- Bi₂Te₃ (R-3m), two-dimensional (2D) nanosheet, 1-layer: r2SCAN+rVV10 calculated smallest direct gap 1.519 eV [lab value: bulk Bi2Te3 (R-3m): smallest direct gap = 0.18 eV]
- ordered Si₀.₅Ge₀.₂₅Sn₀.₂₅ (R3m): HSE06 calculated smallest direct gap 0.668 eV
- InSe (R3m), two-dimensional (2D) nanosheet, 1-layer: r2SCAN calculated smallest direct gap 2.161 eV [lab value: bulk InSe (rhombohedral, R3m): smallest direct gap = 1.35 eV]
- Sn₂GeSeTe₂ (P2₁/m), (010)-oriented surface, 8.7 Å thick film: PW91 calculated smallest direct gap 0.750 eV
- GeSi₂ (P3m1), (11-20)-oriented surface, 3.9 Å layer with hydrogen surface passivation: LDA calculated smallest direct gap 2.156 eV
- ordered Cd₀.₅Hg₀.₅S (R3m), (11-20)-oriented surface, 8.4 Å thick film: HSE06 calculated smallest direct gap 2.000 eV
- Pb2SnS2Se (P3m1), (11-20) surface, 6.4 Å film: HSE06@PBE calculated smallest direct gap 1.090 eV
- tetragonal rutile SnO₂, (100)-oriented surface, 11.9 Å thick film: HSE06 calculated smallest direct gap 3.141 eV [lab value: bulk SnO2 (P42/mnm): band gap = 3.6 eV (300 K, optical)]
- Ti₂CO₂ (I-4m2), (100)-oriented surface, 9.8 Å thick film: HSE06 calculated smallest direct gap 0.879 eV
- YCl₃ (C2/m), two-dimensional (2D) nanosheet, 2 monolayers: HSE06@PBE calculated smallest direct gap 6.401 eV
- ordered AlAs₀.₅P₀.₅ (P3m1), (11-20)-oriented surface, 5.9 Å thick film: HSE06@PBE calculated smallest direct gap 1.861 eV
- Bi₂O₂Se (I4/mmm), (101)-oriented surface, 11.2 Å thick film: PBE calculated smallest direct gap 1.521 eV
- BiAsSe2Te (R3m): HSE06@PBE calculated smallest direct gap 0.766 eV
- MgCd₂S₂Se (P3m1): PBEsol+D3 calculated smallest direct gap 1.410 eV
- LuYO₃ (P3m1), (11-20)-oriented surface, 5.4 Å thick film: HSE06@PBE calculated smallest direct gap 3.978 eV
- SnSe₂ (Fd-3m): PBEsol+D3(BJ) calculated smallest direct gap 0.478 eV [lab value: SnSe2 (CdI2 type, P-3m1): smallest direct gap = 1.62 eV (single crystal, 300 K, forbidden direct transitions, optical absorption edge)]
- Cd3Se2Te (Cmc21): PBEsol calculated smallest direct gap 0.213 eV
- β-Si₃N₄, (0001)-oriented surface, 7.3 Å thick film: SCAN calculated smallest direct gap 2.244 eV [lab value: bulk Si3N4 (cubic spinel, Fd-3m): band gap = 4.8 eV (powder, soft X-ray absorption and emission spectroscopy)]
- CdHgZn₃S₅ (R3m), (11-20)-oriented surface, 7.8 Å thick film: HSE06 calculated smallest direct gap 2.722 eV
- PAsO4 (Pnma): HSE06@PBE calculated smallest direct gap 6.516 eV
- CaHF (F-43m), (110)-oriented surface, 5.8 Å thick film: HSE06@PBE calculated smallest direct gap 5.197 eV
- Sb₂Se₃ (Pnma), two-dimensional (2D) nanosheet, 2 monolayers: PBE+D3(BJ) calculated smallest direct gap 0.896 eV [lab value: bulk Sb2Se3 (orthorhombic, Pnma): smallest direct gap = 1.17 eV (298 K)]
- ordered In₀.₅Ga₀.₅P (P3m1), (11-20)-oriented surface, 4.0 Å thick film: HSE06@PBE calculated smallest direct gap 2.642 eV [lab value: bulk In0.5Ga0.5P (alloy, F-43m): band gap = 1.9 eV (298 K, direct, random alloy (disordered Ga/In))]
- CdZnSSe (P3m1), (11-20)-oriented surface, 8.2 Å thick film: PBE0@PBE calculated smallest direct gap 3.524 eV [lab value: Cd0.5Zn0.5S0.5Se0.5 (wurtzite, P63mc): band gap = 2.45 eV (film, 300 K, optical transmission)]
- Al₃PN₂ (Cmc2₁), (110)-oriented surface, 15.1 Å thick film: rSCAN calculated smallest direct gap 3.057 eV
- K₃P (P6₃/mmc), (0001)-oriented surface, 19.4 Å thick film: PBE0@PBE calculated smallest direct gap 1.762 eV
- BiSbSe₂I₂ (P2₁/m), two-dimensional (2D) nanosheet, 2 monolayers: HSEsol calculated smallest direct gap 2.005 eV
- Ti₂Pt₂GeSi (R3m): GLLB-SC calculated smallest direct gap 1.851 eV
- rock-salt PbTe, (001)-oriented surface, 9.8 Å thick film: RPBE calculated smallest direct gap 0.945 eV [lab value: bulk PbTe (rocksalt, Fm-3m): smallest direct gap = 0.32 eV (300 K)]
- Sn₃Se₂S₄ (P-1), two-dimensional (2D) nanosheet, 2 monolayers: r2SCAN+D3(BJ)-ATM calculated smallest direct gap 1.499 eV
- Al3P2As (Imm2): HSE06@PBE calculated smallest direct gap 2.308 eV
- YTaO4 (P21): HSE06@PBE calculated smallest direct gap 5.246 eV [lab value: YTaO4 (C2/c): optical gap = 5.0 eV (single crystal, absorption edge from Tauc plots of polarized transmittance)]